Calculated properties

MS2 predicts that PbSrInSbO6 (F-43m) has a calculated Eg^dir of 2.004 eV. hybrid DFT (HSE06) predicts that GaAlSTeSe (P1) has a calculated Eg^dir of 2.848 eV and an optical transition energy (median) of 6.050 eV. hybrid DFT (HSE06) gives YAuOS (Cmme) a calculated Eg^dir of 1.045 eV. HSE06+D3 predicts that C3H5ClN2O (P21/c) has a calculated Eg^dir of 5.942 eV and a harmonic average of the effective mass of holes over crystal directions of 3.318 m_0. r2SCAN+D3(BJ)-ATM+SOC gives C12H10As2Te2 (P1) a calculated Eg^dir of 1.100 eV. mBJ predicts that C2H7ClN4O4S (P-1) has a calculated Eg^dir of 4.628 eV. In experiments on BiSCl (SbSI type, Pnma), the band gap is 1.89 eV. HSE06+D3(BJ) predicts that bismuth thiochloride (P3m1) has a calculated Eg^dir of 2.383 eV. When SnO (P4/nmm) is measured, the smallest direct gap is 2.27 eV. MS-B86bl predicts that tin(II) oxide (I4/m) has a calculated Eg^dir of 1.346 eV. DFT (PBEsol) predicts that SrPbGeSe4 (Ama2) (applied [100]–[010] shear of +3.6%) has a calculated Eg^dir of 1.485 eV. hybrid DFT (HSE06) gives Ga3Al4P6As (R3m) (under biaxial strain of +3.6% in the (0001) plane) a calculated Eg^dir of 1.998 eV, an E_strain of 27.92 meV/atom and an average in-plane stress (tensile positive) of 6.174 GPa. As measured, WS2 (single layer, P63/mmc) has a hole mass of 0.39 m_e (monolayer, film, 300 K, parabolic fit of ARPES bands). As measured, unstrained WS2 (phase not stated) has a smallest direct gap of 2.06 eV (77 K, A exciton transition energy, exciton binding not added). HSE06+D3 predicts that tungsten(IV) sulfide (P-6m2) (+1.5% equibiaxial strain in (0001), other strain components zero) has a calculated Eg^dir of 2.135 eV, a harmonic average of the effective mass of holes over crystal directions of 0.656 m_0, an E_strain of 7.594 meV/atom and an average in-plane stress (tensile positive) of 4.452 GPa. HSE06@PBE gives alpha-beryllium dibromide a calculated Eg^dir of 6.632 eV. Experiment gives SnS2 (P-3m1) at ambient pressure a smallest direct gap of 2.88 eV (optical measurement). HSE06+D3(BJ) gives 4H-stannic sulfide (P = 6 GPa) a calculated Eg^dir of 2.197 eV and an optical transition energy (median) of 6.514 eV. hybrid DFT (HSE06) predicts that Te2SeSO8 (Cm) (uniaxial strain ε = +0.5% along [010]) has a calculated Eg^dir of 4.280 eV. evGW0@r2SCAN predicts that Ca3CdO4 (Pmmm) has a calculated Eg^dir of 4.627 eV and an optical transition energy (median) of 10.53 eV. hybrid DFT (HSE06) gives K2NaAg3C6 (C2/m) a calculated Eg^dir of 3.418 eV and a harmonic average of the effective mass of holes over crystal directions of 1.268 m_0.